DFT (PBEsol) predicts that tetragonal barium molybdate (BaMoO4) (I4_1/amd, tetragonal) has a shear modulus (Hill average) of 15.04 GPa, a Young's modulus (Hill average) of 41.48 GPa, an energy relative to the I41/a structure of 23.36 meV/atom, a Poisson's ratio (Hill average) of 0.379 and a longitudinal speed of sound in a polycrystal of 4.188 km/s.
r2SCAN0 gives tetragonal GeSi7 (I-42m, tetragonal) a calculated smallest direct gap of 1.954 eV.
DFT (PBEsol) gives Y2Sc2InN5 (R3m) (remark: without LO-TO splitting) a highest zone-center phonon of 598 cm-1.
PET-MAD-S 1.6 (machine-learned potential) predicts that tetragonal Bi2InTl (I-42d, tetragonal) has an elastic constant C44 of 18.52 GPa, a Poisson's ratio (Hill average) of 0.339, a longitudinal speed of sound in a polycrystal of 2.595 km/s, a transverse speed of sound in a polycrystal of 1.281 km/s and an elastic Debye temperature of 125.6 K.
DFT-LDA gives tetragonal AgMgSr4 (P4/mmm, tetragonal) a density of states within about 0.2 eV of the Fermi level of 0.898 states/eV per atom.
HSE06 hybrid DFT gives tetragonal BCuHg2S4 (I-4, tetragonal) a calculated band gap of 1.32 eV.
HSE06 hybrid DFT gives rhombohedral Ge2SSe3Sn2 (R3m, rhombohedral) ([11-20] axis strained uniaxially by +0.75%) a calculated smallest direct gap of 0.464 eV, an energy relative to the unstrained cell of 0.235 meV/atom and a uniaxial stress, positive in tension of 0.406 GPa.
LDA (VWN) gives rhombohedral magnesium telluride (MgTe) (R3m, rhombohedral) a calculated smallest direct gap of 2.207 eV. Experimentally, MgTe (F-43m) has a band gap of 3.67 eV (2 K).